According to PET-OMat-S+D3(BJ) (machine-learned potential), cubic aluminum antimonide (remark: without LO-TO splitting) has a top optical phonon of 317 cm-1. Measurements on it find a highest zone-centre phonon of 319 cm⁻¹ (infrared reststrahlen reflectivity). According to PET-OMAD-S (machine-learned potential), MgZn2Se2Te (P3m1) has an elastic constant C44 of 15.21 GPa, a Poisson's ratio (Hill average) of 0.334, a longitudinal speed of sound in a polycrystal of 3.999 km/s, a transverse speed of sound in a polycrystal of 1.998 km/s and an elastic Debye temperature of 226.4 K. At the PET-OMAD-S (machine-learned potential) level, strontium disilicide (R-3m) (remark: without LO-TO splitting) shows a top optical phonon of 393 cm-1. According to PBEsol, ordered TlBiTe0.5Se1.5 (Cm) has a transverse speed of sound in a polycrystal of 1.621 km/s and an elastic Debye temperature of 172.9 K.